First-principles data

crystal, space group, case, functional, remark, result, lab value
GeS2, P42/nmc, -, rev-vdW-DF2, -, median photon energy hν for optical transitions 5.437 eV, -
SiN, Pnnm, -, SCAN, -, photon energy at which the absorption coefficient reaches 10 μm⁻¹ 3.631 eV; reflectance at 589 nm 15.63 %; n at 589 nm 2.308; extinction coefficient κ (λ = 589 nm) 0.000; n at 193 nm 2.182; extinction coefficient κ (λ = 193 nm) 0.766, "SiN (phase not stated): refractive index = 2.2 (at 1550 nm, LPCVD film, nominal composition)"
NiCu, R-3m, "(10-11) surface, 4.3 Å film", PBEsol, -, total magnetic moment per atom 0.24 μB per atom, -
Cs2SeF2Cl4, I4/mmm, "Sb replacing Se, 1 of 4 replaced", HSE06, -, calculated largest energy gap near the Fermi level 1.281 eV; calculated E_gap (HOMO-LUMO) 1.192 eV; total magnetization of the cell 1 μB; max. atomic spin moment m_s 0.180 μB, -
Rh2ZnIn5, P42/m, "(001) surface, 3.6 Å film", HSE03, -, work function 3.91 eV, -
RbInSeS, P2/m, -, vdW-DF-cx, doubtful: it includes the strain energy of another functional's geometry, mixing enthalpy with respect to R-3m RbInS2 and R-3m RbInSe2 13.67 meV/atom, -
AuTlBr4, C2/m, -, HSE06, -, calculated smallest direct gap 1.657 eV, -
Ti8NiIrCo2, I4/mmm, -, PBEsol, -, mass per unit volume 7.360 g cm⁻³; average nearest-neighbor distance 2.590 angstrom; cell parameter a 4.210 angstrom; cell parameter along the c axis 19.14 angstrom; mean Ir–neighbor distance (8 nearest neighbors) 2.620 angstrom; mean Ni–neighbor distance (8 nearest neighbors) 2.620 angstrom, -
Y3Cu2, Cmmm, "(100) surface, 4.4 Å film", optB88-vdW, doubtful: it includes the strain energy of another functional's geometry, surface energy σ 1.35 J m-2, -
Nb2MoCu, P4/mmm, "neutral Nb-on-Cu antisite defect, 32 atoms per supercell", WC, -, average DOS within approximately ±0.4 eV of the Fermi level 0.778 states/eV per atom, -
Zr2C, P-3m1, -, PBEsol, -, average DOS within approximately ±0.4 eV of the Fermi level 0.830 states/eV per atom, -
Zr3InN2, P63/mmc, "neutral N vacancy, pure-element reservoirs, 36-atom supercell", r2SCAN+D3(BJ)-ATM, -, energy of formation 3.94 eV, -
L12-ordered Fe3Pt, -, -, LDA, -, average DOS within approximately ±0.4 eV of the Fermi level 1.396 states/eV per atom; spin polarization P close to the Fermi level -25.46 %; max. atomic spin moment m_s 2.598 μB, "ordered moment = 2.7 μB (Cu3Au type, for Fe, 4.2 K, atomically ordered)"
HfNb6MoN8, Pmm2, "Ta replacing Nb (site 3 of 6), 1 of 12 replaced", r2SCAN+SOC, -, average DOS within approximately ±0.4 eV of the Fermi level 0.236 states/eV per atom, -
AgTeCl3F3, Fmm2, -, PET-MAD-S 1.6 (machine-learned potential), -, mean atomic volume 25.5 Å³/atom, -
NiAu7, Fm-3m, "Pt replacing Au (next to 10 Au and 2 Ni), 1 of 28 replaced", r2SCAN, -, cell parameter a 8.104 angstrom; mean dopant–neighbour distance over the 12 closest atoms 2.842 angstrom; ΔV_atom/V_atom -0.491 %, -
Al4P2AsSb, Amm2, -, HLE17, -, calculated largest energy gap near the Fermi level 1.483 eV; calculated E_gap (HOMO-LUMO) 1.483 eV, -
MgCd4Se2Te3, Cm, "neutral Cd vacancy (next to 4 Te), 30-atom cell", r2SCAN, "doubtful: the moment doesn't fit the electron count, so bands are partly filled on this k-mesh", total magnetization of the cell 0.737 μB; max. atomic spin moment m_s 0.117 μB, -
Sc2MnPt9, P4/mmm, "neutral Pt vacancy (site 4 of 4), 24 atoms per supercell", PBEsol, -, average DOS within approximately ±0.4 eV of the Fermi level 0.675 states/eV per atom; spin polarization P close to the Fermi level 14.72 %; total magnetization of the cell 7.739 μB; max. atomic spin moment m_s 3.824 μB, -
(100)-oriented ZrAg2 surface, I4/mmm, 5.3-Å-thick slab, r2SCAN, -, average nearest-neighbor distance 2.828 angstrom; vertical distance between the film's topmost and bottommost nuclei 3.603 angstrom; shortest interatomic contact 2.773 angstrom, -
Au3Ag7, P-1, "Ni replacing Au (next to 10 Ag and 2 Au), 1 of 9 replaced", r2SCAN, -, average DOS within approximately ±0.4 eV of the Fermi level 0.278 states/eV per atom, -
Mg2Cd3S2Se3, Cm, -, PBEsol, -, mean atomic volume 25.8 Å³/atom, -
Chevrel-phase Mo3Te4, -, "Au replacing Mo, 1 of 12 replaced", HSE06, -, calculated E_gap (HOMO-LUMO) 0.000 eV, -
Y2O3, R-3c, -, r2SCAN, -, mean atomic volume 14.6 Å³/atom, Y2O3 (Ia-3): volume = 14.87 Å³/atom (diffraction)